DFT results

PET-MAD-S 1.6 (machine-learned potential) run on hafnium(IV) selenide [Fm-3m, no. 225] (remark: doubtful: it includes the strain energy of another functional's geometry) finished: E − E(P21/c) = 269.8 meV/atom
DFT-PBE run on NbMo3N4 [P-6m2, no. 187], biaxial ε_∥ = +1%, (0001) plane (remark: doubtful: the average over energy may be far from the value at the Fermi level itself, and can even change the other way) finished: density of electronic states g(E) within roughly 0.4 eV on either side of the Fermi level = 0.464 states/eV per atom
SevenNet-0+D3(BJ) (machine-learned potential) run on gamma-indium(II) selenide, uniaxial [0001] strain of -1% (remark: without LO-TO splitting) finished: highest-frequency Γ mode without LO–TO splitting = 235 cm-1; vs experiment: unstrained InSe (gamma (layered), R3m): highest zone-centre phonon 227 cm⁻¹ (Raman)
DFT-r2SCAN run on lead zirconate titanate 50/50 [R3m, no. 160] finished: calculated minimum vertical band gap = 3.174 eV